DFT results

Calculations on C4H6 (#12) with DFT-r2SCAN (remark: doubtful) yield a directional harmonic mean hole mass ⟨1/mh*⟩⁻¹ of 1.316 m₀.
Calculations on the Mg-Ru-Ga compound Mg2RuGa (#194) with DFT-r2SCAN yield a calculated band-gap energy of 0.00 eV.
Calculations on the lead molybdenum tungsten oxide Pb2MoWO8 (#82) with TPSS (remark: doubtful: it includes the strain energy of another functional's geometry) yield a formation energy per atom of -1.80 eV/atom.
Calculations on the magnesium cadmium mercury sulfide MgCdHg2S4 (#156) with DFT-r2SCAN yield an electron effective mass m* of 0.10 m₀.
With PET-MAD-S 1.6 (machine-learned potential), we obtain for the Ca-Zn-Cd compound Ca4ZnCd (#129) a C44 of 20.02 GPa, a ν_VRH of 0.222, a vL (polycrystal) of 4.002 km/s, a polycrystalline transverse sound velocity of 2.393 km/s and a Debye temperature from elastic constants of 249.2 K.
Calculations on PbMg3SeTe3 (Pmm2) with DFT-PBEsol yield a calculated band-gap energy of 1.24 eV.
Calculations on In8Al2P8BiSb (#6) ((010)-plane biaxial strain: -2%) with PET-OMat-S (machine-learned potential) yield an atomic volume of 26.7 A^3/atom.
Calculations on the scandium tin oxide Sc2SnO (#194) with MACE-MPA-0 (machine-learned potential) yield a C44 of 56.68 GPa, a ν_VRH of 0.259, a vL (polycrystal) of 5.490 km/s, a polycrystalline transverse sound velocity of 3.132 km/s and a Debye temperature from elastic constants of 401.8 K.
With DFT-r2SCAN, we obtain for Pb2SiGe2 (#8) (+2% strain applied along the [100] axis) an atomic volume of 29.0 A^3/atom.
Calculations on CoPt2Ni9 (P4/mmm) (-0.8% uniaxial strain along [100]) with DFT-PBEsol yield an electronic density of states near the Fermi level (within about 0.4 eV) of 1.447 states/eV per atom, a spin polarization near EF of -56.36 %, a largest local magnetic moment (spin contribution) of 1.787 μ_B, an E_strain of 0.377 meV atom⁻¹ and a tension-positive uniaxial stress of -1.327 GPa.
With DFT-HSE06, we obtain for Cs2N3I (#127) (constrained to the Cs2N3Br lattice) a calculated band-gap energy of 5.18 eV.
Calculations on the rubidium sodium gold antimonide Rb3NaAu2Sb2 (#6) with SevenNet-0 (machine-learned potential) (remark: doubtful: it relaxed to a cell whose proportions differ from the given one's by over 8%; without LO-TO splitting) yield an ω_max(Γ) of 170 cm^-1.
With DFT-PBEsol, we obtain for SrMg2Pd (Cmcm) an atomic volume of 24.6 A^3/atom.
With LDA (VWN), we obtain for the W-Ni compound WNi7 (#225) (remark: doubtful) a net spin moment of 0.00 μB/atom.
With DFT-r2SCAN, we obtain for RuCo2GeSi2 (#38) (+2% strain applied along the [001] axis) a net spin moment of 0.31 μB/atom.
With r2SCAN+D3(BJ), we obtain for SeO3 (#114) (at 2 gigapascals) an atomic volume of 13.4 A^3/atom. Experimentally, SeO3 (P-421c) at ambient pressure has a volume of 15.32 Å³/atom (diffraction).